Computed values

NiAgCu2 (R3m) (-1% uniaxial strain along [0001]) was studied in PBE, where its V/N equals 13.2 Å3/atom. Within r2SCAN, Ga$_2$PAs (P3m1, trigonal) (P3m1 site ordering, fraction of unlike pairs = 17%) is found to have a V/N of 21.5 Å3/atom. Within PET-OMat-S (machine-learned potential), LaTiFe$_4$Si$_4$ (C2/m, monoclinic) (under uniaxial strain of +1.5% in the [010] direction) is found to have a V/N of 14.6 Å3/atom. Within PBE, LiBaAs (P$\bar{6}$m2, hexagonal) (under biaxial strain of -1.2% in the (0001) plane) is found to have a V/N of 27.1 Å3/atom. CrMoC (I$\bar{4}$m2, tetragonal) was studied in PBE, where its V/N equals 11.3 Å3/atom. Within GFN1-xTB (tight binding), Ga2Al3P2As3 (Imm2) (-2% biaxial strain in the (100) plane) is found to have a V/N of 21.6 Å3/atom. Mg5Zn2O7 (C2/m) was studied in PBE+D3(BJ) (remark: doubtful: the cell isn't fully relaxed), where its V/N equals 9.7 Å3/atom. Within PBE, cubic tantalum(IV) carbide (at p = 2.5 GPa) is found to have a V/N of 11.1 Å3/atom. In experiments on TaC (Fm-3m) at ambient pressure, the volume is 11.04 Å³/atom (diffraction). ZnSO4 (F-43m) was studied in PET-OMAD-S (machine-learned potential), where its V/N equals 19.7 Å3/atom. Experiment gives ZnSO4 (Pnma) a volume of 11.48 Å³/atom (diffraction). Within PBE, lead zirconate titanate 50/50 (P4mm, tetragonal) (P4mm site ordering, fraction of unlike pairs = 33%) is found to have a V/N of 14.4 Å3/atom. YGa$_2$N$_3$ (P$\bar{3}$m1, trigonal) was studied in PBE, where its V/N equals 11.4 Å3/atom. CdZnW$_2$O$_8$ (P2, monoclinic) was studied in PBE, where its V/N equals 12.3 Å3/atom. Within WC, MgGa$_2$As$_2$ (R$\bar{3}$m, rhombohedral) is found to have a V/N of 21.6 Å3/atom. LiMg$_6$AlO$_8$ (P4/mmm, tetragonal) was studied in MACE-MPA-0 (machine-learned potential), where its V/N equals 9.4 Å3/atom. CdMnSeTe (R3m, rhombohedral) was studied in PET-OMat-S (machine-learned potential) (remark: not the ground state), where its V/N equals 30.7 Å3/atom. CaBiI (Fmmm, orthorhombic) was studied in MACE-MPA-0 (machine-learned potential), where its V/N equals 35.9 Å3/atom.